HSE06 hybrid DFT run on CaPbZr2O6 (Pmm2) finished: computed band gap Eg = 4.59 eV
DFT (PBE) run on rhenium ditelluride (R3m), pressurized to 1.5 GPa finished: computed band gap Eg = 0.00 eV
r2SCAN meta-GGA run on PbFe2HfO6 (R32) finished: net magnetization = 1.00 μB/atom
r2SCAN meta-GGA run on rock-salt lithium chloride (Fm-3m), pressurized to 3 GPa finished: cell volume per atom = 15.4 Å^3/atom [experiment: LiCl (Fm-3m) at ambient pressure: volume = 17.00 Å³/atom (diffraction)]